Computed values

r²SCAN predicts that orthorhombic NiNb5 (space group Cmmm) ([001] axis strained uniaxially by +2%) has a near-Fermi-level density of states (DOS, window half-width ≈ 0.2 eV) of 0.975 states/eV per atom, a total energy per atom referenced to zero strain of 3.444 meV/atom and a uniaxial tensile stress (negative in compression) of 3.324 GPa. PBEsol gives NiAs-type SnIr (+1.5% equibiaxial strain in (11-20), other strain components zero) a near-Fermi-level density of states (DOS, window half-width ≈ 0.2 eV) of 0.401 states/eV per atom, a Fermi-surface average of vF of 7.633 10⁵ m/s, a total energy per atom referenced to zero strain of 9.652 meV/atom and an average in-plane stress (σxx + σyy)/2 (tensile > 0) of 5.609 GPa. In the lab, S (native sulfur, Fddd) shows a band gap of 2.6 eV (approximate). r²SCAN gives S (space group C2/c) a calculated bandgap energy of 2.14 eV. N12 predicts that tetragonal Hf4CN (space group I-4m2) has a near-Fermi-level density of states (DOS, window half-width ≈ 0.2 eV) of 0.394 states/eV per atom. PBEsol predicts that orthorhombic Al3CoNi2 (space group Cmmm) (keeping the Ru2CoAl3 lattice) has a near-Fermi-level density of states (DOS, window half-width ≈ 0.2 eV) of 0.596 states/eV per atom, a DOS spin polarization near EF of -9.25 % and a maximum local spin moment of 0.477 Bohr magnetons. HSE06 gives triclinic In4Al8Fe9 (space group P1) ((100) in-plane biaxial strain of +2.25%) a calculated bandgap energy of 0.00 eV. PET-OMat-S (machine-learned potential) gives tetragonal Ni5GeSi (space group P4/mmm) (+2% equibiaxial strain in (110), other strain components zero) a total energy per atom referenced to zero strain of 11.79 meV/atom and an average in-plane stress (σxx + σyy)/2 (tensile > 0) of 7.598 GPa. r2SCAN+D3(BJ) gives triclinic CH6N3O4Re (space group P-1) (under an applied pressure of 2 GPa) (remark: doubtful: two programs disagree under rVV10) a shortest O–neighbor distance in the first coordination shell of 1.736 Å. HSE06 predicts that CaAg2SnS4 (space group I222) has a calculated bandgap energy of 1.53 eV. HSE06 predicts that Cu2Bi (space group P63/mmc) (remark: doubtful: it includes the strain energy of another functional's geometry) has a formation energy from the elements of 0.25 eV/atom. LDA gives trigonal SiBi4Se7 (space group P-3m1) ((0001) in-plane biaxial strain of -4.5%) a calculated bandgap energy of 0.28 eV. PBEsol predicts that CoAg (space group P4/nmm) has a near-Fermi-level density of states (DOS, window half-width ≈ 0.2 eV) of 0.715 states/eV per atom, a Fermi-surface average of vF of 3.622 10⁵ m/s, a DOS spin polarization near EF of -60.08 %, an arithmetic mean of the Voigt and Reuss shear moduli of 52.17 GPa, an E_Hill of 140.2 GPa and an elastic constant C11 of 219.6 GPa. HSE12 gives hexagonal InCa2 (space group P-62m) a calculated bandgap energy of 0.00 eV. M06-HF gives rhombohedral Zn3Pb2S5 (space group R3m) (under an applied pressure of 6 GPa) a calculated bandgap energy of 5.38 eV. HSE06 predicts that cubic GaRhLi2 (space group F-43m) has a near-Fermi-level density of states (DOS, window half-width ≈ 0.2 eV) of 0.268 states/eV per atom and a Fermi-surface average of vF of 9.626 10⁵ m/s. PBEsol+DMFT gives tetragonal Zn2CuMgO4 (space group I-42m) (keeping the MgCdZn2O4 lattice) a maximum PM-phase persistent d-shell moment of 0.954 Bohr magnetons and a maximum short-time (τ = 0) d-shell moment of 0.980 Bohr magnetons. r2SCAN+D3(BJ) gives orthorhombic AgC4N3 (space group Ima2) (remark: doubtful) an average electron effective mass of 3.51 m_e. r²SCAN gives orthorhombic VPbS3 (space group Cmc2_1) (alternating spin-up and spin-down (100) planes) a maximum local spin moment of 0.996 Bohr magnetons. PET-OMat-S (machine-learned potential) predicts that tetragonal NiFe4Mn5 (space group P4/mmm) has a minimum optical phonon frequency ω_min at the Γ point (imaginary modes negative) of 86.93 cm^-1. HSE06 gives rhombohedral Al3SbO7 (space group R3m) an atomic volume of 11.3 Å³/atom. r²SCAN gives Ag3HfF7 (space group R3m) an absorption edge at α = 10 μm⁻¹ of 3.327 eV, a 589 nm reflectivity of 8.907 %, a refractive index n (λ = 589 nm) of 1.849, an optical constant k at λ = 589 nm of 0.051, a refractive index n (λ = 193 nm) of 1.789 and an optical constant k at λ = 193 nm of 0.411. HSE06 predicts that Ruddlesden–Popper NiK2F4 (remark: not the ground state) has a magnetic moment of 0.29 μB per atom. As measured, Ni3Sb (Pmmn) at ambient pressure has a volume of 13.02 Å³/atom (diffraction). PBEsol predicts that hexagonal Ni3Sb (space group P6_3/mmc) (under an applied pressure of 20 GPa) has an atomic volume of 11.4 Å³/atom. rev-vdW-DF2 gives trigonal Re2NbS2Se4 (space group P3m1) a calculated bandgap energy of 0.00 eV.